DFT results

At the DFT-PBEsol level, 3R-copper(I) aluminate (under 6 GPa) shows a unit-cell edge length a of 2.812 Å, a unit-cell edge length c of 16.84 Å, a mass density of 5.293 g cm⁻³, a mean NN distance of 1.853 Å, a shortest Cu–X distance (X in the first shell) of 1.841 Å and a longest Cu bond length in the first coordination shell of 1.841 Å. Experiment gives CuAlO2 (delafossite, R-3m) at ambient pressure a = 2.854, c = 16.926 Å (single crystal, hexagonal setting, single-crystal X-ray diffraction) and a density of 5.06 g/cm³.
At the DFT-PBEsol level, trigonal YScInN3 in P3m1 shows a computed bandgap of 1.11 eV.